Mg3 O1 Sn2 Sr3 (space group P1) by DFT-HSE06 -> computed E_gap 0.00 eV
Ge1 Th2 (space group I4/mcm), (1 0 1)-oriented surface, 11.6 Å slab by DFT-r2SCAN -> DOS near E_F (about ±0.2 eV) 0.931 states/eV per atom
Nb2CSb (space group R-3m), (11-20) surface, 11.4 Å film by PET-MAD-S 1.6 (machine-learned potential) -> surface energy γ 1.88 J m⁻²
NbIr (space group P4/mmm), Ag substituting for Ir, 1 in 16 by DFT (LDA) -> DOS near E_F (about ±0.4 eV) 0.783 states/eV per atom
Co1 Ni4 Pt2 (space group C2/m), (1 0 0)-oriented surface, 8.4 Å slab by DFT-HSE06 -> DOS near E_F (about ±0.2 eV) 0.298 states/eV per atom, spin polarisation in the vicinity of the Fermi level -15.65 %, largest single-site spin moment (m_max) 2.344 μB
MgGeO3 (magnesium metagermanate) (space group Cm) by DFT-PBEsol -> volume per atom 10.8 Å3/atom; vs observed: MgGeO3 (C2/c): volume = 10.88 Å³/atom (293 K, diffraction)
Nb1 Ta1 W2 (space group Fm-3m), (1 1 0)-oriented surface, 9.1 Å slab by DFT-HSE06 -> E_vac − E_F 4.87 eV
Ba3 H10 Rh2 Sr1 (space group Pmm2) by DFT-r2SCAN (remark: doubtful) -> conduction-band effective mass 0.71 m_e
Fe6 Hf1 Sn6 (space group P6/mmm), (10-11)-oriented surface, 8.1 Å slab by mBEEF (remark: not the ground state) -> DOS near E_F (about ±0.2 eV) 0.619 states/eV per atom, spin polarisation in the vicinity of the Fermi level -20.35 %, largest single-site spin moment (m_max) 2.730 μB
Nb1 S10 Sn3 Ti1 (space group P3m1), neutral vacancy on the Sn sublattice (VSn) (site 1 of 3), 45-atom supercell, elemental reference states by r²SCAN+D3(BJ) -> defect formation enthalpy ΔH_f 6.64 eV
C1 Hf1 Nb1 Sn1, (10-10)-oriented film, ca. 8 Å thick, outermost tin exchanged for lead by DFT-HSE06 -> E_vac − E_F 3.70 eV
Nb5Ir4Zn (space group P4/mmm), neutral Nb vacancy (site 1 of 3), 40-atom cell, from the pure elements by BEEF-vdW (remark: doubtful: it includes the strain energy of another functional's geometry) -> defect formation enthalpy ΔH_f 2.14 eV
Al4 Cu2 Ni1 Ru1 (space group Amm2), neutral Ni-on-Ru antisite defect (NiRu), 32-atom supercell, elemental reference states by DFT-r2SCAN -> defect formation enthalpy ΔH_f 0.55 eV
Al3 Rh1 Ta2 (space group P63/mmc), vanadium on the Ta site, 1 out of 12 by DFT-HSE06 -> substitutional energy 0.76 eV
As4 Ga8 P1 Sb3 (space group R3m), neutral As interstitial (As_i), 48-atom supercell, elemental reference states by r²SCAN+SOC (remark: doubtful: it includes the strain energy of another functional's geometry) -> defect formation enthalpy ΔH_f 3.02 eV
Ca2Fe2Ge2N (space group C2/m), (010) surface, 3.9 Å film by DFT-HSE06 -> computed E_gap 0.00 eV
Cd1 Mg1 S1 Se1 (space group Pmn21), (1 0 0)-oriented surface, 6.2 Å slab by DFT-r2SCAN -> electron affinity 3.42 eV
Zn2InAl2 (space group I4/mmm), (100) surface, 7.9 Å film by DFT-HSE06 -> computed E_gap 0.00 eV
Po1 Se1 (space group P4/mmm) by MS-B86bl -> DOS near E_F (about ±0.4 eV) 0.603 states/eV per atom
Ir3 Ni1 (space group P4/mmm), Pt on the Ni site (PtNi), 1 out of 8 by DFT-r2SCAN -> substitutional energy 0.31 eV
CsO (cesium peroxide) (space group Cmce), (1 1 0)-oriented surface, 13.3 Å slab by r²SCAN+D4 -> surface energy γ 0.29 J m⁻²
As1 La2 Te1 (space group Pmmn) by PET-OMAD-S (machine-learned potential) -> VRH shear modulus G 20.23 GPa, isotropic Young's modulus in the Voigt–Reuss–Hill (VRH) scheme 54.81 GPa, Hill-averaged Poisson ratio 0.355, longitudinal acoustic velocity (polycrystalline average) 3.727 km/s, transverse wave speed c_T in a polycrystalline solid 1.769 km/s, θ_D from the mean sound velocity 188.9 K
Ga3 Mo1 Zr4 (space group I4/mcm) by DFT-r2SCAN -> compression modulus 131 GPa
As6 Rh7 Yb4 (space group Im-3m), neutral vacancy on the As sublattice (VAs), supercell of 34 atoms by DFT-PBEsol -> average outward displacement of the defect's nearest neighbors 0.097 Å, maximum host-atom displacement 0.341 Å